Calculated properties

[PET-OMAD-S (machine-learned potential)] orthorhombic-I HfO2 (Pbca): atomic volume = 10.8 A^3/atom; vs experimental value: volume 11.04 Å³/atom (diffraction)
[SevenNet-l3i5 (machine-learned potential)] Co6LiZnGa4 (I4/mmm), under biaxial strain of +0.5% in the (100) plane: atomic volume = 11.9 A^3/atom
[DFT (LDA)] AgGa2S3Br (Cm): atomic volume = 22.1 A^3/atom
[PET-OMat-S (machine-learned potential)] La3PdGa5 (P-62m): atomic volume = 22.9 A^3/atom